DFT results

With GW (G0W0 from r2SCAN), we obtain for NaSi2N3 in Cmc21, no. 36 a computed bandgap energy of 6.58 eV.

Calculations on Ru2VO5 in P21/c with r2SCAN+U yield a computed bandgap energy of 0.00 eV.

With DFT (r2SCAN), we obtain for Sr2Ga3Si4 in Cm, no. 8 a computed bandgap energy of 0.00 eV.

With DFT (r2SCAN), we obtain for FeAs in P63/mmc, no. 194 a computed bandgap energy of 0.00 eV. When FeAs (Pnma) is measured, the band gap is 0 eV (metallic, no gap).

With DFT (r2SCAN), we obtain for Ca3Ti3Cu4 in P63/m a computed bandgap energy of 0.00 eV.

With r2SCAN+rVV10, we obtain for Pr2B4O8ICl in P1, no. 1 (remark: 4f levels left out) a computed bandgap energy of 2.95 eV.

Calculations on CuO in Pbcm, no. 57 with r2SCAN+U+rVV10 yield a computed bandgap energy of 1.59 eV.

Calculations on InAlNbSe5 in C2, no. 5 with r2SCAN+rVV10 yield a computed bandgap energy of 0.00 eV.

With hybrid DFT (HSE06), we obtain for LaBiO4 in C2/c, no. 15 a computed bandgap energy of 2.45 eV.

With hybrid DFT (HSE06), we obtain for Na5PI2 in R-3m a computed bandgap energy of 0.85 eV.

Calculations on 1T-ZrS2 with hybrid DFT (HSE06) yield a computed bandgap energy of 1.67 eV. Experiment gives ZrS2 (P-3m1) a band gap of 1.68 eV (n-type).

With DFT (r2SCAN), we obtain for MnInAl2 in I4/mcm, no. 140 a computed bandgap energy of 0.00 eV.

Calculations on LaZnPO in P4/nmm with DFT (r2SCAN) yield a computed bandgap energy of 0.91 eV. Experiment gives it a band gap of 1.5 eV (approximate).

Calculations on GeTcO4 in P2/c with hybrid DFT (HSE06) yield a computed bandgap energy of 2.88 eV.

With DFT (r2SCAN), we obtain for CuSbSe in Pmn21 a computed bandgap energy of 0.00 eV.

Calculations on Sc2IrO6 in P321 with hybrid DFT (HSE06) yield a computed bandgap energy of 1.96 eV.

With r2SCAN+U+rVV10, we obtain for TiSnO2 in P21, no. 4 a computed bandgap energy of 0.00 eV.

Calculations on PbMgCd4O2(OH)6F4 in Pm with hybrid DFT (HSE06) yield a computed bandgap energy of 2.31 eV.

With hybrid DFT (HSE06), we obtain for Li3Nb3Mo4B20 in P2/m, no. 10 a computed bandgap energy of 0.00 eV.

Calculations on CrVF8 in C2/m, no. 12 with r2SCAN+U+rVV10 yield a computed bandgap energy of 0.87 eV.

Calculations on SrCrTiO6 in P-1 with DFT (r2SCAN) yield a computed bandgap energy of 1.91 eV.

With DFT (r2SCAN), we obtain for Cu2ZnMn(AsO4)2 in C2/m, no. 12 a computed bandgap energy of 0.32 eV.

With hybrid DFT (HSE06), we obtain for CuGa2AsSe2 in I-4m2, no. 119 a computed bandgap energy of 0.89 eV.

Calculations on Mn2IrPd5 in P4/mmm, no. 123 with DFT (r2SCAN) yield a computed bandgap energy of 0.00 eV.

With hybrid DFT (HSE06), we obtain for LiScGaZr2N5 in P3m1, no. 156 a computed bandgap energy of 1.87 eV.

Calculations on MgSi in Cmcm (no spin) with DFT (r2SCAN) yield a computed bandgap energy of 0.00 eV.

With r2SCAN+U, we obtain for Zn2GaMoO5 in R3m, no. 160 a computed bandgap energy of 1.33 eV.

Calculations on Ge3MoO6 in Pmn21, no. 31 with r2SCAN+U yield a computed bandgap energy of 0.00 eV.

Calculations on CuCr4VOS7 in R3m, no. 160 with hybrid DFT (HSE06) yield a computed bandgap energy of 1.26 eV.

Calculations on NaSrBiO4 in P4122 with hybrid DFT (HSE06) yield a computed bandgap energy of 2.91 eV.

With r2SCAN+rVV10, we obtain for Ti5As2 in P4/mmm, no. 123 a computed bandgap energy of 0.00 eV.

With DFT (r2SCAN), we obtain for Ta3O4N in P21/m, no. 11 a computed bandgap energy of 0.45 eV.